First-principles data

r2SCAN+rVV10 gives BiCuK2 (space group No. 63) a formation energy of -0.29 eV per atom.
r2SCAN meta-GGA predicts that InAgSiTe4 (space group No. 82) has a formation energy of -0.25 eV per atom.
r2SCAN meta-GGA gives PtRhTa (space group No. 62) a formation energy of -0.68 eV per atom.
r2SCAN meta-GGA predicts that SnZnCs2 (space group No. 87) has a formation energy of -0.20 eV per atom.
r2SCAN meta-GGA predicts that Ti6Cd13LiCl38 (space group No. 148) has a formation energy of -1.48 eV per atom.
r2SCAN meta-GGA predicts that Li2Al2SeS3 (space group Pc) has a formation energy of -1.42 eV per atom.
r2SCAN meta-GGA predicts that VAlF6 (space group No. 148) has a formation energy of -3.57 eV per atom.
DFT-LDA gives MgBa2Li3 (space group No. 194) a formation energy of -0.03 eV per atom.
When LiNiO2 (R-3m) is measured, the formation enthalpy is -593.2 kJ/mol, or -1.537 eV/atom (powder, 298 K, high-temperature oxide melt drop solution calorimetry). r2SCAN+U predicts that LiNiO2 (lithium nickel oxide) (space group No. 88) has a formation energy of -1.51 eV per atom.
r2SCAN+U gives NiAgF3 (space group No. 162) a formation energy of -1.74 eV per atom.
r2SCAN meta-GGA predicts that MgAgAs-type PbAuY has a formation energy of -0.82 eV per atom.
DFT (PBE) gives Pt5Ga3 (space group Cmmm) a formation energy of -0.55 eV per atom.